Simulation summary

With DFT (r2SCAN), we obtain for Ba2PdF6 [#64] a high-frequency edge of the phonon DOS of 563 cm-1, a highest longitudinal-optic mode frequency at the Brillouin zone centre of 563 cm-1, a mean phonon frequency of 212 cm-1, a ΘD from the first moment of the phonon DOS of 407 K, a largest gap in the vibrational density of states (VDOS) of 101 cm-1 and a phonon zero-point energy EZP of 39.5 meV per atom.
Calculations on BiGaAl2S6 [#15] with r2SCAN+rVV10 yield a high-frequency edge of the phonon DOS of 555 cm-1, a highest longitudinal-optic mode frequency at the Brillouin zone centre of 555 cm-1, a mean phonon frequency of 235 cm-1, a ΘD from the first moment of the phonon DOS of 451 K, a largest gap in the vibrational density of states (VDOS) of 39 cm-1 and a phonon zero-point energy EZP of 43.7 meV per atom.
Calculations on SrCo2Al9 [P6/mmm] with DFT (r2SCAN) yield a high-frequency edge of the phonon DOS of 481 cm-1, a mean phonon frequency of 248 cm-1, a ΘD from the first moment of the phonon DOS of 476 K, a largest gap in the vibrational density of states (VDOS) of 110 cm-1, a phonon zero-point energy EZP of 46.1 meV per atom and a constant-volume specific heat capacity at 298 K of 0.586 kJ/(kg K). As measured, SrCo2Al9 (P6/mmm) has a Debye temperature of 436 K (calorimetric, relaxation calorimetry).
With r2SCAN+rVV10, we obtain for LaHgTc2O8 [#164] (remark: has imaginary modes; may be too low, without LO-TO splitting) a high-frequency edge of the phonon DOS of 956 cm-1.
Calculations on CuCdVO4 [#63] with DFT (r2SCAN) yield a high-frequency edge of the phonon DOS of 871 cm-1, a highest longitudinal-optic mode frequency at the Brillouin zone centre of 870 cm-1, a mean phonon frequency of 326 cm-1, a ΘD from the first moment of the phonon DOS of 626 K, a largest gap in the vibrational density of states (VDOS) of 192 cm-1 and a phonon zero-point energy EZP of 60.7 meV per atom.
With DFT (r2SCAN), we obtain for Mg2GeO4 [Fd-3m] a high-frequency edge of the phonon DOS of 807 cm-1, a highest longitudinal-optic mode frequency at the Brillouin zone centre of 807 cm-1, a mean phonon frequency of 426 cm-1, a ΘD from the first moment of the phonon DOS of 817 K, a largest gap in the vibrational density of states (VDOS) of 103 cm-1 and a phonon zero-point energy EZP of 79.2 meV per atom.
Calculations on YBO2Se [#36] with DFT (r2SCAN) yield a high-frequency edge of the phonon DOS of 1587 cm-1, a highest longitudinal-optic mode frequency at the Brillouin zone centre of 1587 cm-1, a mean phonon frequency of 456 cm-1, a ΘD from the first moment of the phonon DOS of 875 K, a largest gap in the vibrational density of states (VDOS) of 131 cm-1 and a phonon zero-point energy EZP of 84.9 meV per atom.
With DFT (r2SCAN), we obtain for EuSbO4 [#14] a high-frequency edge of the phonon DOS of 772 cm-1, a highest longitudinal-optic mode frequency at the Brillouin zone centre of 771 cm-1, a mean phonon frequency of 355 cm-1, a ΘD from the first moment of the phonon DOS of 682 K, a largest gap in the vibrational density of states (VDOS) of 0 cm-1 and a phonon zero-point energy EZP of 66.1 meV per atom.
With DFT (r2SCAN), we obtain for DyP5 [P21/m] a high-frequency edge of the phonon DOS of 507 cm-1, a mean phonon frequency of 270 cm-1, a ΘD from the first moment of the phonon DOS of 519 K, a largest gap in the vibrational density of states (VDOS) of 87 cm-1, a phonon zero-point energy EZP of 50.3 meV per atom and a constant-volume specific heat capacity at 298 K of 0.400 kJ/(kg K).
Calculations on Cu8O8(NO3) [#42] with DFT (r2SCAN) (remark: has imaginary modes; may be too low, without LO-TO splitting) yield a high-frequency edge of the phonon DOS of 1412 cm-1.
Calculations on BaMg3(CO3)4 [#155] with DFT (r2SCAN) yield a high-frequency edge of the phonon DOS of 1631 cm-1, a highest longitudinal-optic mode frequency at the Brillouin zone centre of 1631 cm-1, a mean phonon frequency of 566 cm-1, a ΘD from the first moment of the phonon DOS of 1087 K, a largest gap in the vibrational density of states (VDOS) of 254 cm-1 and a phonon zero-point energy EZP of 105.3 meV per atom.
With DFT (r2SCAN), we obtain for BaTb2O4 [#62] a high-frequency edge of the phonon DOS of 579 cm-1, a highest longitudinal-optic mode frequency at the Brillouin zone centre of 579 cm-1, a mean phonon frequency of 262 cm-1, a ΘD from the first moment of the phonon DOS of 503 K, a largest gap in the vibrational density of states (VDOS) of 22 cm-1 and a phonon zero-point energy EZP of 48.7 meV per atom.
Calculations on RbBiF6 [#148] with DFT (r2SCAN) yield a high-frequency edge of the phonon DOS of 582 cm-1, a highest longitudinal-optic mode frequency at the Brillouin zone centre of 582 cm-1, a mean phonon frequency of 234 cm-1, a ΘD from the first moment of the phonon DOS of 449 K, a largest gap in the vibrational density of states (VDOS) of 256 cm-1 and a phonon zero-point energy EZP of 43.5 meV per atom.
Calculations on MnPd2O6 [P-31m] with r2SCAN+rVV10 yield a high-frequency edge of the phonon DOS of 631 cm-1, a highest longitudinal-optic mode frequency at the Brillouin zone centre of 631 cm-1, a mean phonon frequency of 426 cm-1, a ΘD from the first moment of the phonon DOS of 817 K, a largest gap in the vibrational density of states (VDOS) of 37 cm-1 and a phonon zero-point energy EZP of 79.2 meV per atom.
With DFT (r2SCAN), we obtain for SrCd2P2 [P-3m1] a high-frequency edge of the phonon DOS of 296 cm-1, a highest longitudinal-optic mode frequency at the Brillouin zone centre of 293 cm-1, a mean phonon frequency of 156 cm-1, a ΘD from the first moment of the phonon DOS of 300 K, a largest gap in the vibrational density of states (VDOS) of 22 cm-1 and a phonon zero-point energy EZP of 29.1 meV per atom.
Calculations on Sr3TaO6 [P21/c] with DFT (r2SCAN) (remark: has imaginary modes; may be too low, without LO-TO splitting) yield a high-frequency edge of the phonon DOS of 735 cm-1.
With r2SCAN+rVV10, we obtain for K3VS4 [#62] a high-frequency edge of the phonon DOS of 517 cm-1, a highest longitudinal-optic mode frequency at the Brillouin zone centre of 517 cm-1, a mean phonon frequency of 187 cm-1, a ΘD from the first moment of the phonon DOS of 358 K, a largest gap in the vibrational density of states (VDOS) of 202 cm-1 and a phonon zero-point energy EZP of 34.7 meV per atom.
With DFT (r2SCAN), we obtain for HfAu3 [Pmmn] a high-frequency edge of the phonon DOS of 158 cm-1, a mean phonon frequency of 96 cm-1, a ΘD from the first moment of the phonon DOS of 184 K, a largest gap in the vibrational density of states (VDOS) of 0 cm-1, a phonon zero-point energy EZP of 17.8 meV per atom and a constant-volume specific heat capacity at 298 K of 0.127 kJ/(kg K).
With r2SCAN+U, we obtain for Sr2MnAsO6 [#87] a high-frequency edge of the phonon DOS of 757 cm-1, a mean phonon frequency of 329 cm-1, a ΘD from the first moment of the phonon DOS of 630 K, a largest gap in the vibrational density of states (VDOS) of 6 cm-1, a phonon zero-point energy EZP of 61.1 meV per atom and a constant-volume specific heat capacity at 298 K of 0.494 kJ/(kg K).
With r2SCAN+rVV10, we obtain for Cs2CeBr4Cl2 [#12] a high-frequency edge of the phonon DOS of 299 cm-1, a highest longitudinal-optic mode frequency at the Brillouin zone centre of 299 cm-1, a mean phonon frequency of 95 cm-1, a ΘD from the first moment of the phonon DOS of 183 K, a largest gap in the vibrational density of states (VDOS) of 37 cm-1 and a phonon zero-point energy EZP of 17.7 meV per atom.
Calculations on BaIBr [#62] with r2SCAN+rVV10 yield a high-frequency edge of the phonon DOS of 154 cm-1, a highest longitudinal-optic mode frequency at the Brillouin zone centre of 154 cm-1, a mean phonon frequency of 82 cm-1, a ΘD from the first moment of the phonon DOS of 157 K, a largest gap in the vibrational density of states (VDOS) of 0 cm-1 and a phonon zero-point energy EZP of 15.2 meV per atom.
With DFT (r2SCAN), we obtain for HfNbO4 [I41md] (remark: may be too low, without LO-TO splitting) a high-frequency edge of the phonon DOS of 802 cm-1.
Calculations on MgCd2S3 [Imm2] with DFT (r2SCAN) yield a high-frequency edge of the phonon DOS of 376 cm-1, a highest longitudinal-optic mode frequency at the Brillouin zone centre of 376 cm-1, a mean phonon frequency of 198 cm-1, a ΘD from the first moment of the phonon DOS of 381 K, a largest gap in the vibrational density of states (VDOS) of 28 cm-1 and a phonon zero-point energy EZP of 36.9 meV per atom.
With r2SCAN+U, we obtain for CrTaO4 [#109] a high-frequency edge of the phonon DOS of 858 cm-1, a mean phonon frequency of 397 cm-1, a ΘD from the first moment of the phonon DOS of 761 K, a largest gap in the vibrational density of states (VDOS) of 17 cm-1, a phonon zero-point energy EZP of 73.8 meV per atom and a constant-volume specific heat capacity at 298 K of 0.367 kJ/(kg K).
With DFT (r2SCAN), we obtain for Sr2YAg5S6 [#12] a high-frequency edge of the phonon DOS of 341 cm-1, a highest longitudinal-optic mode frequency at the Brillouin zone centre of 341 cm-1, a mean phonon frequency of 146 cm-1, a ΘD from the first moment of the phonon DOS of 279 K, a largest gap in the vibrational density of states (VDOS) of 16 cm-1 and a phonon zero-point energy EZP of 27.1 meV per atom.
Calculations on NdTa7O19 [#188] with DFT (r2SCAN) yield a high-frequency edge of the phonon DOS of 991 cm-1, a mean phonon frequency of 377 cm-1, a ΘD from the first moment of the phonon DOS of 722 K, a largest gap in the vibrational density of states (VDOS) of 44 cm-1, a phonon zero-point energy EZP of 70.0 meV per atom and a constant-volume specific heat capacity at 298 K of 0.293 kJ/(kg K).
With r2SCAN+rVV10, we obtain for Cd2Sn2SbAs3 [C2] (remark: may be too low, without LO-TO splitting) a high-frequency edge of the phonon DOS of 227 cm-1.
With DFT (r2SCAN), we obtain for BaPdRhO6 [#149] (remark: may be too low, without LO-TO splitting) a high-frequency edge of the phonon DOS of 650 cm-1.
Calculations on KPuO2(CO3) [#194] with DFT (r2SCAN) yield a high-frequency edge of the phonon DOS of 1537 cm-1, a highest longitudinal-optic mode frequency at the Brillouin zone centre of 1537 cm-1, a mean phonon frequency of 451 cm-1, a ΘD from the first moment of the phonon DOS of 864 K, a largest gap in the vibrational density of states (VDOS) of 385 cm-1 and a phonon zero-point energy EZP of 83.8 meV per atom.
With DFT (r2SCAN), we obtain for half-Heusler ZrPdPb a high-frequency edge of the phonon DOS of 201 cm-1, a highest longitudinal-optic mode frequency at the Brillouin zone centre of 201 cm-1, a mean phonon frequency of 135 cm-1, a ΘD from the first moment of the phonon DOS of 260 K, a largest gap in the vibrational density of states (VDOS) of 25 cm-1 and a phonon zero-point energy EZP of 25.2 meV per atom.
Calculations on moganite-type AlPO4 with DFT (r2SCAN) yield a high-frequency edge of the phonon DOS of 1261 cm-1, a highest longitudinal-optic mode frequency at the Brillouin zone centre of 1261 cm-1, a mean phonon frequency of 552 cm-1, a ΘD from the first moment of the phonon DOS of 1059 K, a largest gap in the vibrational density of states (VDOS) of 309 cm-1 and a phonon zero-point energy EZP of 102.7 meV per atom. In the lab, AlPO4 (α-quartz type, P3121) shows a Debye temperature of 492.5 K (298 K, from elastic constants, ultrasonic pulse).
Calculations on filled skutterudite CeFe4P12 [Im-3] with DFT (r2SCAN) yield a high-frequency edge of the phonon DOS of 456 cm-1, a highest longitudinal-optic mode frequency at the Brillouin zone centre of 442 cm-1, a mean phonon frequency of 314 cm-1, a ΘD from the first moment of the phonon DOS of 603 K, a largest gap in the vibrational density of states (VDOS) of 0 cm-1 and a phonon zero-point energy EZP of 58.4 meV per atom.